DFT results

- LaGeSe3 (P2_1/c): HSE06 calculated least direct gap 2.51 eV, calculated band gap with spin-orbit coupling 2.25 eV
- KLaSiC4N8 (P2_12_12): HSE06 calculated least direct gap 5.35 eV, calculated band gap with spin-orbit coupling 5.29 eV
- TlInS2-III (P63/mmc): r2SCAN+rVV10 calculated least direct gap 0.96 eV; vs measured: TlInS2 (layered, C2/c): smallest direct gap = 2.58 eV (10 K, absorption and reflection spectroscopy)
- InTbGe2O7 (C2/c): HSE06 (remark: 4f levels left out) calculated least direct gap 4.69 eV
- MnGe2Se4 (C2/m): HSE06 calculated least direct gap 1.29 eV
- calcium fluoride (CaF2) (Fm-3m): HSE06 calculated least direct gap 9.80 eV; vs measured: smallest direct gap = 12.1 eV (far-UV reflectance)
- Nb6Mg3O11 (P-3m1): HSE06 calculated least direct gap 1.71 eV, calculated band gap with spin-orbit coupling 1.18 eV, density 5.72 g/cm³, energy above competing phases -24 meV/atom
- weberite-type TaLa3O7: HSE06 calculated least direct gap 5.13 eV, calculated band gap with spin-orbit coupling 5.00 eV; vs measured: band gap = 4.6 eV (orthorhombic weberite)
- orthorhombic BVO: HSE06 calculated least direct gap 3.73 eV, calculated band gap with spin-orbit coupling 3.49 eV
- K2BeGeTe4 (I-42m): HSE06 calculated least direct gap 1.37 eV, calculated band gap with spin-orbit coupling 0.94 eV
- hafnium germanate (HfGeO4) (I4_1/amd): HSE06 calculated least direct gap 6.29 eV, calculated band gap with spin-orbit coupling 6.29 eV, density 7.51 g/cm³, energy above competing phases 10 meV/atom
- Cd3Ga2Te6 (C2): HSE06 calculated least direct gap 1.54 eV, calculated band gap with spin-orbit coupling 1.25 eV
- Cu2ZnGeTe2S2 (C2): HSE06 calculated least direct gap 1.06 eV, calculated band gap with spin-orbit coupling 0.96 eV
- AlMgLa3SrO8 (Amm2): r2SCAN calculated least direct gap 3.29 eV
- Ni2V4O9 (P-1): HSE06 calculated least direct gap 1.85 eV, density 5.22 g/cm³, energy above competing phases 17 meV/atom
- TaTiLuO6 (P2_1/c): HSE06 calculated least direct gap 5.19 eV
- InCu2BS4 (I-42m): HSE06 calculated least direct gap 1.42 eV, calculated band gap with spin-orbit coupling 1.41 eV
- ordered AgIn0.5Ga0.5O2 (P-3m1): HSE06 calculated least direct gap 2.76 eV, calculated band gap with spin-orbit coupling 1.75 eV, density 7.19 g/cm³, energy above competing phases 48 meV/atom
- InAsS3 (Cmc2_1): HSE06 calculated least direct gap 2.06 eV, calculated band gap with spin-orbit coupling 1.48 eV
- Ti2PbO6 (C2/m): r2SCAN+rVV10 calculated least direct gap 1.62 eV
- Cu2MgSnSe4 (I-4): HSE06 calculated least direct gap 1.10 eV, calculated band gap with spin-orbit coupling 1.03 eV, density 5.00 g/cm³, energy above competing phases -2 meV/atom; vs measured: Cu2MgSnSe4 (tetragonal, I-42m): density = 5.197 g/cm³ (polycrystal, calculated from X-ray cell)
- RuHg7Tl16Te16 (P1): HSE06 calculated least direct gap 0.91 eV
- ordered Sr0.25Ca0.75SnO3 (Pm): HSE06 calculated least direct gap 4.10 eV
- MgCu2GeTe4 (I-42m): HSE06 calculated least direct gap 1.01 eV, density 5.32 g/cm³, energy above competing phases 5 meV/atom